crystal; space group; observed; theory; remark; highest Γ-point phonon frequency [cm^-1]
C6H10N22O4; P-1; highest zone-centre phonon = 3417 cm⁻¹ (infrared); r2SCAN+D3(BJ); without LO-TO splitting; 3589
ordered Ge0.5Sn0.25Si0.25P; I-4; -; PET-OMAD-S (machine-learned potential); without LO-TO splitting; 445